Tm5Re2O12 (C2/m): calculated and measured properties

### Volume
| source | value | notes |
|---|---|---|
| DFT-r2SCAN | 12.51 Å³/atom | calculated |
| DFT-PBE | 12.82 Å³/atom | calculated |
| measured | 13.16 Å³/atom | 293 K, diffraction |